DFT results

According to r2SCAN+D3(BJ), Hf4Ta4Se3S (space group I4mm, No. 107) has a lowest Γ-point phonon frequency excluding acoustic modes (imaginary reported as negative) of 56.89 cm⁻¹.
At the r2SCAN level, chalcopyrite AgInS2 (space group I-42d, No. 122) (+3% shear strain between [100] and [001]) shows a lowest Γ-point phonon frequency excluding acoustic modes (imaginary reported as negative) of 32.02 cm⁻¹.
According to PET-OMat-S+D3(BJ) (machine-learned potential), gamma-InSe (space group R3m) (+3.38% shear strain between [1-100] and [11-20]) has a lowest Γ-point phonon frequency excluding acoustic modes (imaginary reported as negative) of 28.67 cm⁻¹.
At the r2SCAN level, ordered Sn0.6Ge0.4 (space group Imm2, No. 44) (at 1 GPa) shows a lowest Γ-point phonon frequency excluding acoustic modes (imaginary reported as negative) of 37.63 cm⁻¹.
At the PBEsol level, HgZnCdSe3 (space group Cc) (+2% uniaxial strain along [010], other dimensions held) shows a lowest Γ-point phonon frequency excluding acoustic modes (imaginary reported as negative) of 28.72 cm⁻¹.
According to PBEsol, BaTl2S2Se2 (space group Cccm, No. 66) has a lowest Γ-point phonon frequency excluding acoustic modes (imaginary reported as negative) of 25.43 cm⁻¹.
At the PBEsol level, Mg2PbSiSb4 (space group I-4) shows a lowest Γ-point phonon frequency excluding acoustic modes (imaginary reported as negative) of 32.65 cm⁻¹.
According to Tersoff (force field), GaAs (+1.2% uniaxial strain along [111]) has a lowest Γ-point phonon frequency excluding acoustic modes (imaginary reported as negative) of 345.9 cm⁻¹.
At the r2SCAN level, rocksalt TiC (-0.75% uniaxial strain along [001]) shows a lowest Γ-point phonon frequency excluding acoustic modes (imaginary reported as negative) of 505.7 cm⁻¹, a phonon-induced electrical resistivity parallel to the basal plane at 300 K of 11.76 micro-ohm cm, a c-axis ρe-ph at 300 K of 11.30 micro-ohm cm, a λep of 0.206 and an electronic MFP λe (T = 300 K) of 23.14 nm. As measured, unstrained TiC (Fm-3m) has a resistivity of 68 μΩ cm (295 K, handbook value). As measured, unstrained TiC (NaCl type, Fm-3m) has a resistivity of 59.5 μΩ cm.
According to r2SCAN+D3(BJ), CdTa2O6 (space group C2/m, No. 12) has a lowest Γ-point phonon frequency excluding acoustic modes (imaginary reported as negative) of 84.44 cm⁻¹, an ε∞ (isotropic average) of 4.140 and a zero-frequency electronic refractive index (directional average) of 2.035.
At the r2SCAN level, WO3 (space group P-42_1m, No. 113) shows a lowest Γ-point phonon frequency excluding acoustic modes (imaginary reported as negative) of -54.87 cm⁻¹.
At the HSE06 level, HfMn3CuZn (space group R3m, No. 160) shows a lowest Γ-point phonon frequency excluding acoustic modes (imaginary reported as negative) of 138.1 cm⁻¹.